When HfZrSe3Te (space group P3m1) (-1.5% uniaxial strain along [1-100]) is calculated with HSE06+D3(BJ), the volume is 25 Å³ per atom.

When tetragonal ZrHfN<sub>2</sub>O (space group I4mm, tetragonal) is calculated with DFT (PBEsol) (remark: doubtful), the mean electron effective mass is 0.32 electron masses.

When tetragonal ZrHf<sub>2</sub>SiO<sub>8</sub> (space group I-4, tetragonal) is calculated with HSE06 hybrid DFT (remark: doubtful: it includes the strain energy of another functional's geometry), the energy of mixing from Zr3SiO8 and Hf3SiO8 in the I-42m structure is 0.545 meV/atom.

We ran r2SCAN meta-GGA on orthorhombic TaCsO<sub>3</sub> (space group Cmmm, orthorhombic) (remark: doubtful) and found that its hole mass (harmonic mean over directions) is 1.958 m_e.

We ran PET-OMat-S (machine-learned potential) on rhombohedral CaPbS<sub>2</sub> (space group R-3m, rhombohedral) and found that its formation energy is -1.3 eV per atom.

When Zn5STe4 (space group Imm2) is calculated with PET-OMAD-S (machine-learned potential), the bulk modulus is 52 GPa.

We ran r2SCAN+rVV10 on KRbLaYTe2S2 (space group P2/m) and found that its hole mass (harmonic mean over directions) is 0.435 m_e.

When tetragonal Tl<sub>2</sub>Ru<sub>3</sub>IrSc<sub>6</sub> (space group I4mm, tetragonal) is calculated with SG4, the formation energy is -0.6 eV per atom.

We ran rMS-RPBEl on orthorhombic MoScN<sub>3</sub> (space group Ama2, orthorhombic) (ε<sub>biax</sub> = +4.5% in the (100) plane) and found that its energy relative to the unstrained cell is 20.26 meV/atom and its mean in-plane stress, positive in tension is 4.263 GPa.

We ran DFT (PBEsol) on orthorhombic NiWB (space group Cmcm, orthorhombic) and found that its lowest optical phonon at the zone centre (negative if imaginary) is 147.8 cm⁻¹, its electron-phonon coupling constant λ is 0.342 and its electrons' mean free path at 300 K is 7.123 nm.

When ferroelectric orthorhombic HfO<sub>2</sub> (uniaxial [001] strain of -3%) is calculated with DFT (PBEsol), the calculated smallest direct gap is 4.540 eV. Experimentally, unstrained HfO2 (monoclinic, P21/c) has a smallest direct gap of 5.61 eV (powder, 300 K, diffuse reflectance).

When tetragonal Bi<sub>2</sub>Li<sub>2</sub>O<sub>2</sub>SSe (space group P4mm, tetragonal) is calculated with r2SCAN+rVV10 (remark: doubtful), the hole mass (harmonic mean over directions) is 0.778 m_e.